In experiments on Al0.5In0.5N (alloy, wurtzite, P63mc), the optical gap is 2.56 eV (film, sputtered on sapphire, degenerate n-type 10^20-10^21 cm-3, Burstein-Moss shifted). With r2SCAN0, we obtain for Vac_Al[0] (site 1 of 2) in InAlN2 [P3m1] (32-atom cell) (remark: doubtful) a theoretical largest E_g near the Fermi energy of 1.494 eV.
Calculations on a sheet of WMoS4 [Cm] (1 layer) with DFT (LDA) yield a cleavage energy of 0.33 J/m².
With DFT-PBE, we obtain for Vac_Si[0] (next to 1 Co, 3 Ni and 5 Ti) in Ti2CoNiSi2 [Pmn2_1] (24-atom cell) (remark: doubtful: the average over energy may be far from the value at the Fermi level itself, and can even change the other way) a DOS within ~0.4 eV of E_F of 0.832 states/eV per atom.
Calculations on Zn2GaAl3O8 [R-3m] with PBE+D3 yield a theoretical largest E_g near the Fermi energy of 3.423 eV and a theoretical E_LUMO − E_HOMO of 3.423 eV.
With rev-vdW-DF2, we obtain for a neutral Se vacancy (next to 3 Cr) in MoCrS2Se2 [P3m1] (24-atom cell, from the pure elements) (remark: doubtful) an E_form of 1.93 eV.
With DFT (r2SCAN), we obtain for Sn2SeO3 [R-3m] a lattice parameter a of 6.856 Å and a cell length c of 15.13 Å.
With DFT-PBE, we obtain for a neutral Ga vacancy (site 2 of 3) in Ga3Al5P4Sb4 [R3m] (48-atom cell) an average outward movement of the atoms coordinating the defect site of -0.348 Å and a greatest distance moved by any host atom of 0.427 Å.
Measurements on Ca2Pd2In (C2/c) find a = 10.176, b = 5.741, c = 8.127 Å (X-ray powder and single-crystal diffraction, on the paper's own axes). Calculations on Ca2Pd2In [C2/c] with DFT (r2SCAN) yield a mass per unit volume of 5.878 g/cc, an avg. NN distance r_NN of 2.840 Å, a lattice parameter a of 10.16 Å, a unit-cell edge length b of 5.741 Å, a cell length c of 8.167 Å and a β angle of the conventional unit cell of 104.7 °.
Calculations on In6SbAs4P [Cm] with DFT-PBEsol yield a G_VRH of 24.85 GPa, a Young's modulus E in the Hill approximation of 64.70 GPa, a highest zone-center phonon frequency of the computed cell of 301.3 1/cm, a ΔE_mix vs. Cmc21 In3As2P and Cmc21 In3SbAs2 of 6.656 meV/atom, a ν_VRH of 0.301 and an empirically predicted hardness H_V of 3.753 GPa.
Experimentally, Mn2P (P-62m) has an ordered moment of 1.68 μB (hexagonal, for Mn, 4.2 K, Mn II site). Calculations on dimanganese phosphide [P-62m] with DFT (r2SCAN) yield a DOS within ~0.4 eV of E_F of 0.583 states/eV per atom, a near-E_F spin polarization of -59.55 % and a largest on-site spin moment of 3.030 Bohr magnetons.
With DFT-PBE, we obtain for CoNi2Sn2S2 [C2/m] a volume of 16.9 Å3/atom.
Calculations on V2Al5 [P4/mbm] with DFT-PBEsol yield a DOS within ~0.4 eV of E_F of 0.602 states/eV per atom.